Task: estimate the DFT-r2SCAN result for HfTiMnRh (P4mm, no. 99).
Answer: theoretical E_gap 0.00 eV

Q: What does r2SCAN+SOC give for a (010)-oriented IrRh2In3 surface (Cmmm, no. 65) (19.7 Å film)?
A: The theoretical E_gap is 0.00 eV.

Q: What does DFT-HSE06 give for a (100)-oriented PtSnTe surface (Pca2_1, no. 29) (6.5 Å film) (remark: doubtful)?
A: The theoretical E_gap is 0.24 eV.

Q: What does TPSS give for CaTl2PbBr6 (R3, no. 146)?
A: The theoretical E_gap is 3.68 eV.

Q: What does HSE12s give for ScZrFeSi2 (C2/m, no. 12)?
A: The theoretical E_gap is 0.00 eV.

Task: estimate the DFT-HSE06 result for the (110) surface of SrFe2ZrO6 (Pmn21) (8.8 Å film) (remark: not the ground state; doubtful: the cells may be in different spin or electronic states, so their differences needn't come from the stated change).
Answer: theoretical E_gap 1.71 eV

Task: estimate the DFT-r2SCAN result for Mg5Au3 (I4/mcm, no. 140).
Answer: theoretical E_gap 0.00 eV

Q: What does DFT-HSE06 give for a (110) film of Y2RuCo (about 7 Å thick)?
A: The theoretical E_gap is 0.00 eV.

Q: What does DFT-HSE06 give for ordered Rb0.6Li0.4I (Immm, no. 71)?
A: The theoretical E_gap is 4.44 eV.

Task: estimate the DFT-r2SCAN result for the (110) surface of tetragonal GeP (I4mm) (5.0 Å film).
Answer: theoretical E_gap 0.00 eV
Experimentally, bulk GeP (C2/m) has a band gap of 0.9 eV.

Q: What does HSEsol give for Si2GeO6 (C2, no. 5)?
A: The theoretical E_gap is 6.71 eV.

Task: estimate the HISS+SOC result for a (100)-oriented K2NaSbO4 surface (I-4, no. 82) (6.1 Å film).
Answer: theoretical E_gap 5.38 eV

Q: What does DFT-HSE06 give for AgSnSiAs3 (P1)?
A: The theoretical E_gap is 0.20 eV.

Task: estimate the DFT-PBEsol result for a (110)-oriented Heusler TaCo2Al surface (6.2 Å film).
Answer: theoretical E_gap 0.00 eV

Q: What does DFT (LDA) give for an atomically thin sheet of NaSnBr3 (Cmc2_1, no. 36) (2 layers)?
A: The theoretical E_gap is 2.18 eV.

Task: estimate the DFT-PBEsol result for ZnSbTe2Cl (C2/m).
Answer: theoretical E_gap 0.73 eV